First-principles data

InAl2B2Sb4As in Imm2, No. 44 by r2SCAN → a-axis length 4.061 Å, b 20.74 Å, c-axis length 5.769 Å, ρ 5.142 g/cm^3, mean NN distance 2.374 Å
Lu2O3 in Cmcm, No. 63, -1% biaxial strain in the (010) plane by r2SCAN → a-axis length 3.142 Å, b 10.56 Å, c-axis length 7.518 Å, ρ 10.59 g/cm^3, mean NN distance 2.198 Å, smallest first-neighbour distance of lutetium 2.167 Å; vs experimental value: unstrained Lu2O3 (Ia-3): density 9.4 g/cm³ (powder)
C9H4Cl3IO in P-1 by r2SCAN+D3(BJ) → a-axis length 4.197 Å, b 10.34 Å, c-axis length 13.11 Å, ρ 2.222 g/cm^3, mean NN distance 1.335 Å, smallest first-neighbour distance of chlorine 1.720 Å; vs experimental value: a = 4.266, b = 10.494, c = 13.381 Å (single crystal, 296 K, single-crystal X-ray diffraction, on the paper's own axes)
Cs2SiS3 in C2/m, +1% uniaxial strain along [100] by HSE06 → a-axis length 14.08 Å, b 7.215 Å, c-axis length 10.16 Å, ρ 3.124 g/cm^3, mean NN distance 2.572 Å, smallest first-neighbour distance of sulfur 2.072 Å
Cd3SnPb2As3Sb3 in Cm, No. 8 by r2SCAN → a-axis length 7.811 Å, b 13.55 Å, c-axis length 7.828 Å, ρ 6.210 g/cm^3, mean NN distance 2.692 Å, conventional unit cell angle β 109.6 °
Ni3Sn in P63/mmc, at 8 GPa by r2SCAN → a-axis length 5.180 Å, c-axis length 4.159 Å, ρ 10.13 g/cm^3, mean NN distance 2.510 Å, smallest first-neighbour distance of tin 2.591 Å, longest Sn–X distance (X = first-shell neighbor) 2.598 Å; vs experimental value: Ni3Sn (Mg3Cd type, LT, P63/mmc) at ambient pressure: a = 5.296 Å (annealed at 700 °C, in Ni-P-Sn multiphase sample, XRD)
LaZrN2 in R-3m, No. 166 by r2SCAN → a-axis length 3.387 Å, c-axis length 17.65 Å, ρ 7.332 g/cm^3, mean NN distance 2.378 Å, smallest first-neighbour distance of lanthanum 2.612 Å, longest La–X distance (X = first-shell neighbor) 2.612 Å
1T-PtSe2, +1.5% biaxial strain in the (0001) plane by r2SCAN+D3(BJ) → a-axis length 3.789 Å, c-axis length 5.024 Å, ρ 9.385 g/cm^3, mean NN distance 2.527 Å, smallest first-neighbour distance of selenium 2.527 Å, longest Se–X distance (X = first-shell neighbor) 2.527 Å; vs experimental value: unstrained PtSe2 (P-3m1): density 9.53 g/cm³; unstrained PtSe2 (trigonal, C6, P-3m1): a = 3.724, c = 5.062 Å
Pd12AuSn3 in P4/mmm, +2% uniaxial strain along [001] by r2SCAN → a-axis length 3.974 Å, c-axis length 16.24 Å, ρ 11.85 g/cm^3, mean NN distance 2.804 Å, smallest first-neighbour distance of palladium 2.794 Å, longest Pd–X distance (X = first-shell neighbor) 2.877 Å
Zr6CuSn in Pm-3, No. 200, +1% uniaxial strain along [111] by r2SCAN → a-axis length 5.545 Å, ρ 7.109 g/cm^3, mean NN distance 2.801 Å, smallest first-neighbour distance of tin 3.106 Å, longest Sn–X distance (X = first-shell neighbor) 3.123 Å, mean strain normal to the load axis -0.303 %
CrIrTe in Cmcm, at 6 GPa by r2SCAN+D3(BJ) → a-axis length 3.717 Å, b 15.49 Å, c-axis length 3.805 Å, ρ 11.28 g/cm^3, mean NN distance 2.467 Å, smallest first-neighbour distance of chromium 2.346 Å
Ge2Bi2S2Te3 in R3m, +1.6% biaxial strain in the (0001) plane by r2SCAN+rVV10 → a-axis length 4.196 Å, c-axis length 50.82 Å, ρ 6.493 g/cm^3, mean NN distance 2.843 Å, smallest first-neighbour distance of sulfur 2.590 Å, longest S–X distance (X = first-shell neighbor) 2.734 Å